[BLYP] NbCo2Al (P4/mmm), on the lattice of MoCo2Al: density of states within about 0.2 eV of the Fermi level = 0.672 states/eV per atom, mean Fermi velocity = 4.232 10⁵ m/s
[GFN1-xTB (tight binding)] CGe4Si5 (R3m): density of states within about 0.2 eV of the Fermi level = 0.062 states/eV per atom
[WC] filled skutterudite Fe4LaP12, +2.25% biaxial strain in the (001) plane (remark: doubtful): density of states within about 0.4 eV of the Fermi level = 0.301 states/eV per atom
[LDA] MoO6Sr2Ti (I4/m): density of states within about 0.2 eV of the Fermi level = 0.334 states/eV per atom
[GGA-PBE] Au3Co3Sn2 (Pmm2): magnetic moment = 0.5 μB/atom
[non-SCC DFTB (tight binding)] beta-quartz silica, -1% biaxial strain in the (0001) plane: volume = 13 Å³/atom [lab value: unstrained SiO2 (P6222): volume 13.23 Å³/atom (diffraction)]
[LDA] β-cobalt: transverse speed of sound in a polycrystal = 3.617 km/s, elastic Debye temperature = 557.0 K [lab value: Debye temperature 410 K (cubic); Co (P63/mmc): transverse speed of sound 3000 m/s]
[PET-MAD-S 1.6 (machine-learned potential)] ordered Sn0.5Si0.5Pb2 (P3m1), at 3 GPa: volume = 34 Å³/atom
[PBE+D4] ordered Mg0.25Cd0.5Zn0.25O (Pm) (remark: doubtful: it includes the strain energy of another functional's geometry): formation energy = -1.6 eV/atom
[SevenNet-l3i5 (machine-learned potential)] N7Sc4Y3 (Cm), -2% biaxial strain in the (001) plane: volume = 13 Å³/atom
[GGA-PBEsol] sodium peroxide (NaO) (P-62m): density = 2.629 g/cm³, mean distance to the nearest neighbour = 1.940 Å, lattice constant a = 6.201 Å, lattice constant c = 4.437 Å, mean distance from the Na site to its 6 nearest neighbours = 2.380 Å [lab value: density 2.6 g/cm³ (hexagonal), a = 6.22, c = 4.47 Å (hexagonal)]
[WC] AlZn (Fd-3m), on the lattice of LiAl: density of states within about 0.2 eV of the Fermi level = 0.350 states/eV per atom, mean Fermi velocity = 13.41 10⁵ m/s
[SCAN] fcc rhodium: density of states within about 0.2 eV of the Fermi level = 1.210 states/eV per atom, mean Fermi velocity = 6.451 10⁵ m/s
[PBE+D3(BJ)] ordered H2Mg0.5Zn0.5O2 (C2/m): shear modulus (Hill average) = 39.37 GPa, Young's modulus (Hill average) = 96.65 GPa, Poisson's ratio (Hill average) = 0.227
[GGA-PBEsol] O10SbTaV2 (P4), -1.6% biaxial strain in the (001) plane: strain normal to the (001) plane = 0.293 %
[LDA] Sn2GeTe4Se2, sheet (remark: doubtful: it includes the strain energy of another functional's geometry): formation energy = 0.0 eV/atom
[PW91] Ni2GeSi (Pmn21): density of states within about 0.2 eV of the Fermi level = 0.284 states/eV per atom
[MACE-MPA-0 (machine-learned potential)] C2NbV (P-6m2): elastic constant C44 = 168.3 GPa
[GGA-PBE] AlMo3 (Immm): volume = 16 Å³/atom
[PET-OMat-S (machine-learned potential)] CdGeNP (P3m1): lowest optical phonon at the zone centre (negative if imaginary) = 73.67 cm⁻¹
[GGA-PBEsol] aluminum vanadate (AlVO4) (Cmmm) (remark: doubtful: the gap is so narrow that the bands may be inverted): hole mass (harmonic mean over directions) = 1.682 m_e
[HSE06@PBE] ordered Sn0.5Si0.5Se2 (C2), -1.5% biaxial strain in the (010) plane: computed band gap = 1.7 eV
[GGA-PBEsol] N6Nb3Ti2V (Cm) (remark: doubtful: it includes the strain energy of another functional's geometry): formation energy = -1.4 eV/atom
[GGA-PBEsol] europium titanate (EuTiO3) (Pm-3m), +1.5% biaxial strain in the (001) plane, other dimensions held: largest spin moment on one atom = 6.496 μB, energy relative to the unstrained cell = 6.819 meV/atom, mean in-plane stress, positive in tension = 6.450 GPa